Calculated properties

- B6AlPSb6 (Imm2, #44): PBEsol volume per atom 18.2 Å3/atom
- In4GaAlN3As3 (Cm, #8), at 10 GPa: PBEsol volume per atom 17.6 Å3/atom
- GaSCl (Amm2, #38), -0.75% biaxial strain in the (001) plane: HSE06+D3 volume per atom 27.7 Å3/atom
- trigonal tellurium (P3221, #154): r²SCAN volume per atom 36.4 Å3/atom; vs experiment: volume = 33.99 Å³/atom (diffraction)
- Ca2CrO4 (I4/mmm, #139), spins alternating (101) planes: PBEsol volume per atom 11.4 Å3/atom
- GeSi7C2 (R3m), -1% biaxial strain in the (11-20) plane: r²SCAN volume per atom 16.2 Å3/atom
- rock-salt SnS (Fm-3m), at 1.5 GPa: MS1 volume per atom 24.0 Å3/atom; vs experiment: SnS (Fm-3m) at ambient pressure: volume = 24.39 Å³/atom (diffraction)
- Pt8Al (I4/mmm, #139): r²SCAN volume per atom 15.1 Å3/atom
- AuAlTiSe4 (I-4): r²SCAN volume per atom 25.7 Å3/atom
- ordered MgCd0.25Hg0.75LaIn (P-43m, #215): HSE06 volume per atom 26.3 Å3/atom
- SrNiPdSi (P-3m1): PBEsol volume per atom 19.4 Å3/atom
- MnFePt4Ga2 (P4/mmm, #123): r²SCAN volume per atom 14.4 Å3/atom
- LaCuNb2O7Cl (P4/mmm, #123): r²SCAN volume per atom 14.6 Å3/atom
- Ca2TiSnPN3 (Pm, #6), -2.4% biaxial strain in the (001) plane: PBEsol volume per atom 14.3 Å3/atom
- Ni4In3Sn3 (P3m1, #156): PBEsol volume per atom 18.3 Å3/atom
- sulfur (C2/c, #15), +1.5% biaxial strain in the (100) plane: r²SCAN+D3(BJ) volume per atom 25.6 Å3/atom; vs experiment: unstrained S (Fddd): volume = 25.78 Å³/atom (diffraction)